Simulation summary

Within GGA-PBEsol, GeS4Sn (P-42c) is found to have a bulk modulus of 25 GPa.
Within PET-OMat-S (machine-learned potential), Bi4CuIn2Ni (P3m1) is found to have an energy of formation of 0.08 eV/atom.
cadmoselite (cadmium selenide) was studied in GAM, where its hole mass (harmonic mean over directions) equals 0.197 m_e. When it is measured, the hole mass is 0.6 m_e (density-of-states).
Nb3Se (Pm-3n) was studied in GGA-PBEsol, where its volume equals 16.5 Å³/atom.
Within HSE06@PBE, ZrO2 (Pnma) is found to have a calculated smallest direct gap of 6.234 eV. As measured, ZrO2 (monoclinic, P21/c) has a smallest direct gap of 5.3 eV (electron energy loss spectroscopy).
Ag2HgS2SnTe2 (Aem2) was studied in GGA-PBEsol, where its volume equals 28.1 Å³/atom.
CdK4Sn2Zn (C2/m) (C2/m site ordering, fraction of unlike pairs = 33%) was studied in GGA-PBEsol, where its energy relative to the C2/m order with 100% unlike pairs equals 0.052 meV/atom.
MgLi2SiS4 (C2) was studied in GGA-PBEsol, where its energy relative to the I-42m order equals -7.961 meV/atom.